Computed values

C15 Laves phase BaRh2 was studied in r2SCAN meta-GGA, where its pressure shift rate of the highest-frequency vibrational mode equals 6.1 cm-1/GPa, its Grüneisen parameter γi of the highest-wavenumber mode equals 3.52, its minimum phonon Gruneisen parameter with a low-frequency cutoff of 50 cm-1 equals -1.0 and its bulk modulus B equals 105 GPa.

Holes in Sb3AsS6 [No. 26] was studied in HSE06 with spin–orbit coupling, where its Seebeck coefficient at 900 K and a carrier concentration of 1e+18 cm⁻³ equals 740 μV/K, its Seebeck coefficient at 900 K and a carrier concentration of 1e+19 cm⁻³ equals 546 μV/K, its Seebeck coefficient at 900 K and a carrier concentration of 1e+20 cm⁻³ equals 349 μV/K and its Seebeck coefficient at 900 K and a carrier concentration of 1e+21 cm⁻³ equals 163 μV/K.

V2O5 [No. 63] was studied in r2SCAN+rVV10 (remark: without LO-TO splitting), where its maximum zone-center phonon frequency (no LO-TO splitting) equals 1097 cm^-1. Experiment gives V2O5 (Pmmn) a highest zone-centre phonon of 992 cm⁻¹ (Raman spectroscopy).

Electrons in As2Se2S [C2/m] was studied in r2SCAN with spin–orbit coupling (remark: The undoped crystal's own electrons and holes change the coefficient by 10 μV/K or more up to 10¹⁸ per cm³ at 900 K, and the second set's often at heavier doping and lower temperature too. Those values hang on the gap, and on giving electrons and holes the same relaxation time. r2SCAN usually makes a gap too narrow. HSE06 gives these bands a gap of 1.18 eV), where its peak τ-scaled power factor σS²/τ at room temperature equals 6.5 ×10¹⁰ W/(m K² s), its peak τ-scaled power factor σS²/τ at 600 K equals 18 ×10¹⁰ W/(m K² s) and its peak τ-scaled power factor σS²/τ at 900 K equals 30 ×10¹⁰ W/(m K² s).